At the SevenNet-0 (machine-learned potential) level, orthorhombic GeHfO3 (space group Amm2) shows a volume of 14 Å^3/atom.

At the DFT-r2SCAN level, rhombohedral V3Sb2 (space group R-3m) shows a volume of 18 Å^3/atom.

At the HSE06@PBE level, rhombohedral Zn2HfSnO6 (space group R3) (under +1.5% shear between [0001] and [11-20]) shows a theoretical smallest valence-to-conduction band gap at the same k-point of 4.275 eV.

At the DFT-PBEsol level, hexagonal ScFe5 (space group P6/mmm) (under 2 GPa) shows a magnetization M of 1.5 μB/atom.

At the HSE06@PBE level, marcasite RuP2 (+3% uniaxial deformation along [100]) shows a theoretical energy band gap of 0.8 eV. When unstrained RuP2 (Pnnm) is measured, the optical gap is 0.8 eV (300 K, direct).

According to DFT-r2SCAN, Cd3Co3B4O12 (space group R3) has a magnetization M of 0.1 μB/atom.

At the HSE06@PBE level, monoclinic Ga3Al2BN6 (space group Cm) (under 6 GPa) shows a theoretical smallest valence-to-conduction band gap at the same k-point of 4.602 eV.

At the DFT-PBEsol level, monoclinic TaVO5 (space group Pm) (remark: doubtful) shows an electron band mass of 1.05 mₑ.

According to r2SCAN+D3(BJ), monoclinic NbMo3S7Se (space group Pm) (-3% isotropic strain within the (001) plane) has a volume of 18 Å^3/atom.

According to DFT-PBEsol, In2AlNP2 (space group P3m1) has a volume of 20 Å^3/atom.

According to GW (G0W0 from LDA), hexagonal diamond Si has a theoretical energy band gap of 1.1 eV. In experiments on it, the band gap is 1.2 eV (4-layer polytype, optical transmission).

According to DFT-PBEsol, monoclinic GaAlAsP (space group Pm) (uniaxial ε_[010] = -4.5%, ε_⊥ = 0) has a m_h* (harmonic average over directions) of 0.230 mₑ, a strain energy E_s of 21.79 meV per atom and a σ (uniaxial, tension positive) of -7.346 GPa.